Calculated properties

revPBE+D3(BJ) run on AlGaLi2O4(0 1 0) surface [C2/m, monoclinic], 4.3 Å film finished: ionization energy = 5.25 eV
LDA run on ZrHfN2I2 [R3m, rhombohedral], freestanding sheet, 3 layers (remark: doubtful) finished: ionization energy = 4.81 eV
PBEsol+D3(BJ) run on ordered InTe0.5Se0.5 [R3m, rhombohedral], freestanding sheet, 2 layers (remark: doubtful) finished: ionization energy = 5.09 eV
PBE run on ordered GaP0.5Sb0.5(1 0 0) surface [Pmn21, orthorhombic], 6.2 Å film finished: ionization energy = 5.21 eV
HSE06@PBE run on In3Se2S [Cm, monoclinic], freestanding sheet, 1 layer finished: ionization energy = 6.55 eV
r2SCAN+rVV10 run on BiGaO3 [R3c], (11-20) surface, 5.5 Å film finished: ionization energy = 5.37 eV
LDA run on Sb2Se3 [Pnma, orthorhombic], freestanding sheet, 1 layer finished: ionization energy = 5.31 eV; vs expt.: Sb2Se3 (orthorhombic, Pbnm setting, Pnma): ionisation energy = 5.13 eV ((100) face, XPS valence band edge and secondary electron cut-off)
HSE06@PBE run on PbBr2, freestanding sheet finished: ionization energy = 7.56 eV
revPBE run on rock salt PbSe(0 0 1) surface [Fm-3m, cubic], 18.5 Å film finished: ionization energy = 4.34 eV
HSE06@PBE run on RbF [Fm-3m], (001) surface, 8.2 Å film finished: ionization energy = 7.45 eV
PBEsol run on SnGe2(10-11) surface [P-3m1, trigonal], 6.9 Å film, hydrogen-capped finished: ionization energy = 4.55 eV
SCAN run on GeS, freestanding sheet finished: ionization energy = 5.29 eV